Computed values

## beta-OPb (No. 57), ε_biax = +3.6% in the (100) plane, all other strains zero
rev-vdW-DF2 results
theoretical Eg^dir: 2.293 eV
measured: unstrained OPb (P4/nmm): smallest direct gap 2.84 eV (300 K, optical absorption)

## B₄MoNbReV (No. 38), (100) biaxial strain, ε = +1%
PET-OMAD-S (machine-learned potential) results
atomic volume: 10 Å^3/atom

## Ag₂CuPTe₄ (No. 82)
PBEsol results
ΔHf: 0.1 eV/atom

## Hf₄Pt₃Ag intermetallic (No. 6)
SevenNet-0 (machine-learned potential) results
polycrystalline shear modulus in the Voigt-Reuss-Hill approximation: 24.21 GPa
Young's modulus E in the Hill approximation: 68.35 GPa
Voigt-Reuss-Hill Poisson ratio ν_VRH: 0.412
polycrystalline longitudinal sound velocity: 3.265 km/s
shear sound speed (polycrystalline): 1.264 km/s
Debye temperature (elastic): 159.1 K

## Pu₂Au₂In intermetallic (No. 127)
PBEsol+SOC results
remark: not the ground state
net spin moment: 2.0 μB/atom

## S₂Sc₄Se (No. 166)
rVV10 results
atomic volume: 20 Å^3/atom

## Magnéli phase O₁₇Ti₉, (010) biaxial strain, ε = -1%
r2SCAN+D3(BJ)-ATM results
density of states N(E) averaged over approximately EF ± 0.4 eV: 0.489 states/eV per atom
strain energy: 2.411 meV per atom
average in-plane stress (σxx + σyy)/2 (tensile > 0): -3.879 GPa

## BaZnIn intermetallic (No. 187)
PET-OMAD-S (machine-learned potential) results
remark: without LO-TO splitting
top zone-centre optical mode: 140 cm-1

## V₂Pt₃ intermetallic (No. 139)
r2SCAN results
a-axis lattice constant: 2.710 Å
unit-cell parameter c: 19.47 Å
crystallographic density Dx: 15.97 g/cm^3
mean nearest-neighbor separation: 2.660 Å

## Mg2SnZnO4 (P2/m), at 4 GPa
TM results
remark: doubtful
orientationally averaged effective hole mass (harmonic average): 0.915 m₀

## La₃LuSc₂O₉ (lanthanum lutetium scandium oxide) (No. 156)
HSE06 results
theoretical Eg^dir: 4.464 eV

## Cr₂N₄NbW₄Zr (No. 107)
r2SCAN results
a-axis lattice constant: 4.313 Å
unit-cell parameter c: 15.18 Å
crystallographic density Dx: 12.69 g/cm^3
mean nearest-neighbor separation: 2.118 Å
minimum distance from Cr to its nearest neighbors: 1.941 Å
maximum first-shell bond length around chromium: 1.983 Å

## Nb2TaVSn4Sb4 (I4mm)
PBEsol+DMFT results
long-time d-shell moment in the paramagnet (maximum over sites): 0.839 μ_B
instantaneous d-shell moment (maximum over sites): 2.119 μ_B
m*/m_band: 1.338

## Fe₆GaGe (iron gallium germanide) (No. 123)
PBEsol results
min. optical phonon freq. at Γ (imag. as negative): 151.1 cm-1

## Po₃TeY₄ (No. 221)
MS2 results
density of states N(E) averaged over approximately EF ± 0.2 eV: 0.590 states/eV per atom

## KVSe₂ (potassium vanadium selenide) (No. 194)
r2SCAN results
elastic modulus C13: 25.60 GPa
elastic modulus C33: 140.2 GPa
elastic modulus C44: 38.77 GPa
Voigt-Reuss-Hill Poisson ratio ν_VRH: 0.226
polycrystalline longitudinal sound velocity: 4.867 km/s
shear sound speed (polycrystalline): 2.897 km/s

## HfTiTa₂Si₈ (hafnium titanium tantalum silicide) (No. 3), shear strain of +2.25% between the [001] and [010] directions
r2SCAN results
mean nearest-neighbor separation: 2.548 Å
minimum distance from Ta to its nearest neighbors: 2.600 Å
maximum first-shell bond length around tantalum: 3.299 Å

## Mo₃B₂ (molybdenum boride) (No. 127)
r2SCAN+rVV10 results
ΔHf: -0.4 eV/atom

## As₄GaIn₅N₂ (No. 8)
WC results
remark: doubtful: it includes the strain energy of another functional's geometry
ΔHf: 0.0 eV/atom

## C10H10F6IN2P (C2/m), -0.5% biaxial strain in the (100) plane
rVV10 results
theoretical energy band gap: 3.4 eV

## C₈H₁₂S₄ (No. 2), at a pressure of 0.5 GPa
rVV10 results
orientationally averaged effective hole mass (harmonic average): 1.958 m₀

## TiPdNiAl intermetallic (No. 187), (101̄0) biaxial strain, ε = +2%
HSE06 results
remark: doubtful: the differences between the cells may be largely numerical noise or rounding
density of states N(E) averaged over approximately EF ± 0.2 eV: 0.484 states/eV per atom

## B3N2As (R32), -1.5% biaxial strain in the (0001) plane
HSE06 results
theoretical energy band gap: 1.8 eV

## AlCdGaSSe₂Te (No. 1)
TPSSh results
theoretical energy band gap: 2.3 eV

## MnS₂ (manganese sulfide) (No. 42)
HSE06+D3(BJ) results
maximum site-projected spin moment: 3.712 μ_B
measured: MnS2 (Pa-3): ordered moment 5 μB (for Mn, 4.2 K)

## ZrB₁₂ (zirconium boride) (No. 225), (001) biaxial strain, ε = +2%
PBEsol results
atomic volume: 8 Å^3/atom
measured: unstrained ZrB12 (Fm-3m): volume 7.81 Å³/atom (140 K, diffraction)

## ScRhSn intermetallic (No. 62)
PBEsol results
ΔHf: -0.8 eV/atom

## SrO₄ (strontium oxide) (No. 15)
SevenNet-l3i5 (machine-learned potential) results
ΔHf: -1.1 eV/atom

## In3GaP2As2 (Cmm2)
HSE06 results
theoretical energy band gap: 1.0 eV

## Y₅LiIn₄ intermetallic (No. 123)
WC results
theoretical energy band gap: 0.0 eV

## LaBiIn₂O₆ (lanthanum bismuth indium oxide) (No. 31), (010) biaxial strain, ε = -1%
HSE06 results
theoretical energy band gap: 4.1 eV

## As₄Pb₂SiSn (No. 82)
PET-MAD-S 1.6 (machine-learned potential) results
atomic volume: 28 Å^3/atom